{"compound": "Sb2TeZn", "space_group": "R3m", "system": "Br dopant on a Te site, 1 out of 7", "method": "rVV10", "substitutional energy [eV]": -0.47}
{"compound": "C7Mo2Ti5", "space_group": "R-3m", "method": "PET-OMAD-S (machine-learned potential)", "bulk modulus [GPa]": 277}
{"compound": "AgCo2Sc5", "space_group": "Fmmm", "system": "Cd dopant on an Ag site, 1 out of 4", "method": "DFT-LDA", "remark": "doubtful: it includes the strain energy of another functional's geometry", "substitutional energy [eV]": 0.14}
{"compound": "ordered TaMoSe3.5Te0.5", "space_group": "Pm", "system": "neutral missing Ta atom (next to 4 Se and 2 Te), 24-atom cell, μ_i = μ_i(pure element)", "method": "rVV10", "defect formation energy [eV]": 3.29}
{"compound": "In2S3", "space_group": "Cc", "measured": "In2S3 (beta, tetragonal, I41/amd): band gap 2.0 eV (single crystal, optical absorption)", "method": "HSE03", "theoretical band gap E_g [eV]": 2.45}
{"compound": "BaCrS2", "space_group": "P4/nmm", "method": "GW (G₀W₀@r²SCAN)", "theoretical widest gap in the density of states around E_F [eV]": 1.144, "theoretical HOMO-LUMO energy gap ΔE_HL [eV]": 1.144}
{"compound": "CGeSi2 (110)", "space_group": "Fmm2", "system": "4.9 Å thick layer", "method": "HSE06 hybrid DFT", "remark": "doubtful: it includes the strain energy of another functional's geometry", "surface energy [J m⁻²]": 1.29}
{"compound": "Ba3Ti2PbO9", "space_group": "P-3m1", "system": "neutral Pb interstitial, 30-atom cell, from the pure elements", "method": "r2SCAN meta-GGA", "defect formation energy [eV]": 6.37}
{"compound": "2H-CuAlO2", "space_group": "P63/mmc", "system": "Mn substituting for Cu, 1 in 8", "method": "r²SCAN+rVV10", "net magnetic moment of the simulation cell (spin only) [Bohr magnetons]": 4, "maximum atom-resolved spin moment [Bohr magnetons]": 3.536}
{"compound": "CrF6Tl2 (10-11)", "space_group": "P-3m1", "system": "10.4 Å thick layer", "method": "CHGNet 0.3.0 (machine-learned potential)", "surface energy [J m⁻²]": 0.08}
{"compound": "O′3-type Co2Na3O6Sb (010)", "system": "4.5 Å thick layer", "method": "BLYP", "maximum atom-resolved spin moment [Bohr magnetons]": 2.457}
{"compound": "Ba2BrP7", "space_group": "P2_1/m", "system": "neutral missing P atom (site 5 of 5), 40-atom supercell", "method": "HSE06 hybrid DFT", "theoretical HOMO-LUMO energy gap ΔE_HL [eV]": 0.812, "net magnetic moment of the simulation cell (spin only) [Bohr magnetons]": 1, "maximum atom-resolved spin moment [Bohr magnetons]": 0.179}
{"compound": "Al6Fe", "space_group": "Cmcm", "system": "Si dopant on an Al site (site 1 of 3), 1 out of 24", "method": "DFT (PBEsol)", "density of states within about 0.4 eV of the Fermi energy [states/eV per atom]": 0.337}
{"compound": "Ir2CuZn5", "space_group": "I4/mmm", "system": "Ru substituting for Ir, 1 in 8", "method": "r2SCAN meta-GGA", "lattice parameter a [Å]": 5.355, "lattice parameter c [Å]": 7.400, "average of the 12 shortest interatomic distances from the doping site [Å]": 2.656, "per-atom volume change ΔV/V_0 [%]": -0.231}
{"compound": "BaBiCu (110)", "space_group": "I4_1md", "system": "8.3 Å thick layer", "method": "DFT-LDA", "electron affinity χ [eV]": 2.96}
{"compound": "CaIrNiP2 (100)", "space_group": "I-4m2", "system": "7.9 Å thick layer", "method": "DFT-LDA", "theoretical band gap E_g [eV]": 0.00}